tetragonal ordered LiAl0.75Ga0.25Se2 (I-4m2)
functional: HSE06 hybrid DFT
volume per atom: 22.9 Å3/atom

triclinic BaAg3Sb2 (P-1)
functional: r2SCAN meta-GGA
lattice parameter a: 4.674 Å
b: 8.383 Å
cell parameter along the c axis: 9.121 Å

hexagonal La5Sn3Br (P63/mcm)
functional: r2SCAN meta-GGA
mean density of states in a window of roughly ±0.4 eV centred on EF: 0.769 states/eV per atom

gamma-nickel(II) orthosilicate
functional: HLE17
maximum local spin moment: 1.596 μB
expt.: Ni2SiO4 (Pnma): ordered moment 2.08 μB (for Ni, the larger of two sites' moments, at 2 K, by neutron diffraction, on a powder)

WIr3 (Pm-3m), neutral O interstitial, 32-atom cell
functional: r2SCAN+rVV10
mean density of states in a window of roughly ±0.4 eV centred on EF: 0.669 states/eV per atom

IrSbTe (P213), (001) surface, 6.4 Å film
functional: DFT-LDA
γ_surf: 1.34 J/m2

tetragonal ordered Ba0.5Sr0.5 (001) (I41/amd), slab thickness = 9.6 Å
functional: HSE06 hybrid DFT
mean density of states in a window of roughly ±0.2 eV centred on EF: 1.087 states/eV per atom

rhombohedral Al4Ti3C6 (R-3m)
functional: PET-OMat-S (machine-learned potential)
bulk elastic modulus: 191 GPa

tetragonal WZnAl2 (100) (I-4m2), slab thickness = 3.7 Å
functional: HSE06 hybrid DFT
mean density of states in a window of roughly ±0.2 eV centred on EF: 0.365 states/eV per atom

monoclinic MgTiTa2O8 (C2), point defect Nb_Ti, 1 of 4 replaced
functional: r2SCAN meta-GGA
lattice parameter a: 6.675 Å
b: 10.52 Å
cell parameter along the c axis: 4.869 Å
average nearest-neighbor distance at the 4-coordinate dopant site: 1.952 Å
relative change in mean atomic volume: 0.742 %

monoclinic chromium diarsenide (110) (C2/m), slab thickness = 8.8 Å
functional: v2-sregTM
remark: doubtful
mean density of states in a window of roughly ±0.2 eV centred on EF: 0.841 states/eV per atom

rhombohedral Mg2Pb2SnS5 (R3m), point defect Se_S (site 1 of 5), 1 of 15 replaced
functional: r2SCAN meta-GGA
calculated largest energy gap near the Fermi level: 0.575 eV
calculated energy of the lowest unoccupied state relative to the highest occupied state: 0.575 eV

trigonal BaLaAl2Ge2 (11-20) (P-3m1), slab thickness = 8.6 Å
functional: MS-PBEl
electron work function: 3.49 eV

trigonal ordered Sn0.125Ge0.125Si0.75 (P3m1), neutral point defect V_Ge, relative to the pure elements, supercell of 32 atoms
functional: HSE06 hybrid DFT
remark: doubtful: it includes the strain energy of another functional's geometry
formation energy: 3.94 eV

orthorhombic Ba2Se3 (010) (Cmc21), slab thickness = 4.4 Å
functional: MACE-MPA-0 (machine-learned potential)
γ_surf: 0.21 J/m2

beta-H3Fe2O3Cl, point defect Co_Fe (4-fold site), 1 of 8 replaced
functional: HISS
calculated energy of the lowest unoccupied state relative to the highest occupied state: 4.328 eV
total spin moment ms of the cell: 31 μB
maximum local spin moment: 3.632 μB

tetragonal Sc2Ag3 (I4/mmm), point defect Cd_Ag (next to 9 Ag and 5 Sc), 1 of 15 replaced
functional: r2SCAN+SOC
mean density of states in a window of roughly ±0.4 eV centred on EF: 0.634 states/eV per atom

monoclinic TiMnO4 (P2/c), neutral point defect V_Ti, relative to the pure elements, supercell of 24 atoms
functional: r2SCAN+rVV10
remark: not the ground state
formation energy: 14.05 eV

orthorhombic lanthanum yttriate (001) (Pnma), slab thickness = 11.7 Å
functional: HSE06 hybrid DFT
calculated band gap: 4.20 eV

rhombohedral GdCuO2 (R-3m)
functional: DFT (PBEsol)
remark: without LO-TO splitting
maximum zone-center phonon frequency (no LO-TO splitting): 666 cm-1

HfZr3Zn8 (P3m1), neutral Zr vacancy (next to 3 Hf, 12 Zn and 1 Zr), 36-atom cell
functional: r2SCAN+D3(BJ)
mean density of states in a window of roughly ±0.4 eV centred on EF: 0.798 states/eV per atom

monoclinic MgCoZn12 (100) (C2/m), slab thickness = 10.4 Å
functional: HISS
remark: doubtful: it includes the strain energy of another functional's geometry
γ_surf: 1.21 J/m2

CaO2, (001) film, about 14 Å thick
functional: r2SCAN meta-GGA
electron affinity: 1.71 eV

VCo5Cu2 (I4/mmm)
functional: PBEsol+DMFT
largest long-lived d-shell local moment in the paramagnetic state: 0.631 μB
max. instantaneous d moment: 1.883 μB
m*/m_band: 1.928

tetragonal RuPt4Cu2Al (P4/mmm), neutral point defect Al_Ru, 32 atoms per supercell
functional: r2SCAN meta-GGA
average outward breathing displacement of the defect's nearest neighbours: -0.005 Å
largest displacement of a host atom: 0.035 Å

YIn2N3 (Immm)
functional: r2SCAN meta-GGA
VRH shear modulus G: 100.4 GPa
E_Hill: 252.8 GPa
Poisson's ratio (Voigt–Reuss–Hill average): 0.260
longitudinal wave velocity of the polycrystalline aggregate: 6.431 km s⁻¹
vt (polycrystal): 3.665 km s⁻¹
Debye temperature derived from elastic moduli: 511.1 K

monoclinic ordered In0.8Ga0.2As0.8Sb0.2 (010) (Cm), slab thickness = 4.3 Å
functional: r2SCAN+D3(BJ)-ATM
calculated direct band gap: 1.860 eV

NbPd6Zn (P4/mmm), neutral Nb-on-Zn antisite, 32-atom cell
functional: DFT (PBEsol)
mean density of states in a window of roughly ±0.4 eV centred on EF: 0.319 states/eV per atom

monoclinic GaB4As5 (Cm), point defect Zn_Ga, 1 of 5 replaced
functional: TASK
remark: doubtful: the moment doesn't fit the electron count, so bands are partly filled on this k-mesh
total spin moment ms of the cell: 0.667 μB
maximum local spin moment: 0.099 μB

monoclinic CsAuSe2S (001) (C2/c), slab thickness = 14.1 Å
functional: r2SCAN+D3(BJ)+SOC
remark: doubtful: it includes the strain energy of another functional's geometry
γ_surf: 0.20 J/m2

HgZn3Se4 (P3m1), (11-20) surface, 4.1 Å film
functional: N12
IP: 5.71 eV

monoclinic Hf2SnS5Se (Cm)
functional: DFT-LDA
remark: doubtful: it includes the strain energy of another functional's geometry
ΔEf: -1.21 eV/atom